Calculated properties

Crystal; Space group; System; experimental value; Functional; Remark; Result
K2Cd2STe2; C2/m, #12; neutral O_i, 28-atom supercell; -; DD-r²SCANH; -; "computed widest gap near the Fermi level 2.732 eV; computed gap between filled and empty levels 2.732 eV"
cubic caesium potassium antimonide; -; As_Sb, substituted fraction x = 1/8; CsK2Sb (cubic, AlCu2Mn type, Fm-3m): band gap 1.0 eV (p-type); HSE06; -; "computed widest gap near the Fermi level 1.541 eV; computed gap between filled and empty levels 1.541 eV"
Rb3NbSe3Te; R3m, #160; neutral Nb_i, 32-atom supercell; -; PBEsol; -; "computed widest gap near the Fermi level 0.727 eV; computed gap between filled and empty levels 0.000 eV"
cesium vanadium molybdenum oxide CsVMo2O8; P-3, #147; Nb_Mo, substituted fraction x = 1/6; -; HSE06; doubtful: the cells may differ in a second way, such as a distortion that only some of them made, so their differences needn't come from the stated change; "computed widest gap near the Fermi level 1.461 eV; computed gap between filled and empty levels 0.402 eV"
Cd2Sn4Zn2O7N; P1; far pair; -; HSE06+D3(BJ); -; "computed widest gap near the Fermi level 0.534 eV; computed gap between filled and empty levels 0.534 eV"
zircon-type hafnium(IV) silicate; -; Ru_Si, substituted fraction x = 1/8; undoped HfSiO4 (amorphous): band gap 6.0 eV; MS-B86bl; doubtful; computed widest gap near the Fermi level 1.226 eV
alpha-Cs2CdI4; P21/m; -; -; DD-r²SCANH; -; "computed widest gap near the Fermi level 5.206 eV; computed gap between filled and empty levels 5.206 eV"
Mo4Se3Te5; Pm, #6; Br_Se (site 1 of 3), substituted fraction x = 1/6; -; r²SCAN+rVV10; -; "computed widest gap near the Fermi level 0.558 eV; computed gap between filled and empty levels 0.000 eV"
discandium trisulfide; R-3, #148; -; Sc2S3 (Fddd): band gap 2.8 eV; HSE06; -; "computed widest gap near the Fermi level 2.458 eV; computed gap between filled and empty levels 2.458 eV"
iron trigallide; P42/mnm, #136; Co_Fe, substituted fraction x = 1/8; -; PBEsol; doubtful: the moment doesn't fit the electron count, so bands are partly filled on this k-mesh; "computed widest gap near the Fermi level 0.245 eV; computed gap between filled and empty levels 0.000 eV"
high-temperature barium metasilicate; -; Lu_Ba, dopant: Lu, 25%; -; HSE06; -; "computed widest gap near the Fermi level 4.487 eV; computed gap between filled and empty levels 0.000 eV"
wurtzite boron monophosphide; -; -; BP (adamantine, F-43m): band gap 2.0 eV (300 K); GFN1-xTB (tight binding); -; "computed widest gap near the Fermi level 2.570 eV; computed gap between filled and empty levels 2.570 eV"
tetragonal indium(II) telluride; I4/mcm, #140; -; band gap 0.4 eV (tetragonal TlSe-type, 77 K, scanning tunnelling spectroscopy); HSE06; doubtful; "computed widest gap near the Fermi level 0.311 eV; computed gap between filled and empty levels 0.311 eV"
barium copper oxide BaCu2O2; I41/amd, #141; Ti_Ba, dopant: Ti, 10%; -; HSE06; doubtful: the moment doesn't fit the electron count, so bands are partly filled on this k-mesh; "computed widest gap near the Fermi level 1.380 eV; computed gap between filled and empty levels 0.000 eV; net spin moment of the cell 1.251 μB; largest spin moment on one atom 0.880 μB"
magnesium tin zinc oxide Mg2SnZnO4; Pm, #6; neutral Zn_Mg (site 1 of 2), 32-atom supercell; -; r²SCAN; -; "computed widest gap near the Fermi level 1.624 eV; computed gap between filled and empty levels 1.624 eV"
CsKAgSb; P21/m; neutral Sb vacancy, 32-atom cell; -; LDA; -; "computed widest gap near the Fermi level 0.742 eV; computed gap between filled and empty levels 0.000 eV"
LiLaC2O6; C2/c, #15; S_O (site 3 of 3), substituted fraction x = 1/24; -; HSE06; -; "computed widest gap near the Fermi level 5.391 eV; computed gap between filled and empty levels 5.391 eV"
LaGaSe2; Pm; neutral Se vacancy (next to 2 Ga), 24-atom cell; -; PBEsol+D3(BJ); -; "computed widest gap near the Fermi level 0.342 eV; computed gap between filled and empty levels 0.342 eV"
KGaSb4; Pnma; -; -; HSE06; -; "computed widest gap near the Fermi level 0.798 eV; computed gap between filled and empty levels 0.798 eV"
ramsdellite-type titanium(IV) oxide; -; Te_Ti, substituted fraction x = 1/16; undoped TiO2 (phase not stated): band gap 3.2 eV; HSE06; -; "computed widest gap near the Fermi level 2.977 eV; computed gap between filled and empty levels 2.977 eV"
spinel zinc gallium oxide; -; -; -; HSE06; -; "computed widest gap near the Fermi level 4.399 eV; computed gap between filled and empty levels 4.399 eV"
Cd2Zn4S3Te3; P3m1, #156; -; -; HSE06; -; "computed widest gap near the Fermi level 0.801 eV; computed gap between filled and empty levels 0.801 eV"
silver copper aluminum selenide AgCuAl2Se4; I-42m, #121; -; -; r²SCAN; -; "computed widest gap near the Fermi level 1.094 eV; computed gap between filled and empty levels 1.094 eV"
thallium pentaphosphide; Pmc21, #26; S_P (site 4 of 8), substituted fraction x = 1/20; -; optB86b-vdW; -; "computed widest gap near the Fermi level 1.083 eV; computed gap between filled and empty levels 0.000 eV"
Ca2VMnO7; Cm; -; -; optB88-vdW; doubtful; computed widest gap near the Fermi level 1.216 eV
PZT 75/25; Cm, #8; -; -; GW (G0W0 from r²SCAN); -; "computed widest gap near the Fermi level 3.822 eV; computed gap between filled and empty levels 3.822 eV"
digallium pentatelluride; I4/m, #87; S_Ga, substituted fraction x = 1/8; Ga2Te5 (I4/m): smallest direct gap 1.36 eV (film, optical absorption corrected for scattering); PBEsol; -; "computed widest gap near the Fermi level 0.379 eV; computed gap between filled and empty levels 0.000 eV"
HgGaAlS3Se; P1, #1; neutral Se_Hg, 35-atom supercell; -; HSE06; -; "computed widest gap near the Fermi level 2.259 eV; computed gap between filled and empty levels 2.259 eV"
Mo4Se5Te3; Cm, #8; S_Se (site 1 of 5), dopant: S, 20%; -; mBEEF; -; "computed widest gap near the Fermi level 0.855 eV; computed gap between filled and empty levels 0.855 eV"
Al6N5As; R3, #146; Si_As, substituted fraction x = 1/4; -; r²SCAN+D3(BJ); -; "computed widest gap near the Fermi level 1.767 eV; computed gap between filled and empty levels 0.661 eV"
CsMnO6At; P312, #149; neutral Cs_i, 27-atom supercell; -; revM06; doubtful; computed widest gap near the Fermi level 1.761 eV
lithium fluorosulfate; C2/m, #12; -; -; PBEsol; -; "computed widest gap near the Fermi level 6.074 eV; computed gap between filled and empty levels 6.074 eV"